[DFT (LDA)] tetragonal ordered Mg0.5Zn0.5Te (space group P-4m2): calculated Eg^dir = 1.270 eV
[DFT (LDA)] trigonal ordered Sn0.5Si0.5O2 (space group P-3m1): calculated Eg^dir = 1.876 eV
[DFT-PBEsol] antifluorite CMg2: calculated Eg^dir = 1.507 eV
[DFT-r2SCAN] half-Heusler LuNiBi (space group F-43m): calculated Eg^dir = 0.447 eV
[DFT (LDA)] trigonal CO4Si (space group P321): calculated Eg^dir = 5.859 eV
[GW (G0W0@PBE)] rock-salt AgCl (space group Fm-3m), +2.4% biaxial strain in the (111) plane, other dimensions held: calculated Eg^dir = 4.588 eV; vs lab value: unstrained AgCl (Fm-3m): smallest direct gap 5.15 eV (single crystal, direct transition at zone centre)
[r2SCAN+D3(BJ)] monoclinic In3SSeTe (space group Cm), at 4.5 GPa: calculated Eg^dir = 0.709 eV
[DFT-PBEsol] wurtzite GaP: calculated Eg^dir = 1.296 eV; vs lab value: GaP (P63mc): band gap 2.19 eV (nanostructure, film, 10 K, photoluminescence excitation)
[r2SCAN+D3(BJ)] trigonal Al2Ga6Se7Te (space group P3m1): calculated Eg^dir = 1.049 eV
[DFT (LDA)] ScAlO3 (space group R3c): calculated Eg^dir = 4.853 eV
[DFT-HSE06] rhombohedral GaO3Sc (space group R-3): calculated Eg^dir = 6.466 eV
[PBE0@PBE] trigonal ordered ZnS0.875Se0.125 (space group P3m1), +1% uniaxial strain along [0001]: calculated Eg^dir = 3.578 eV
[HSE06@PBE] orthorhombic O3W (space group Cmcm): calculated Eg^dir = 3.201 eV; vs lab value: O3W (P21/c): smallest direct gap 3.5 eV (direct optical gap, photoelectrochemical)
[DFT-HSE06] ilmenite-type GeMgO3 (space group R-3): calculated Eg^dir = 5.548 eV; vs lab value: GeMgO3 (Pbca): optical gap 5.68 eV (polycrystal, 295 K, diffuse reflectance)
[mBJ] hexagonal OTe2Y2 (space group P-6m2), +1% uniaxial strain along [0001]: calculated Eg^dir = 1.429 eV
[GW (G0W0@PBE)] α-CsPbI3 (space group Pm-3m): calculated Eg^dir = 2.160 eV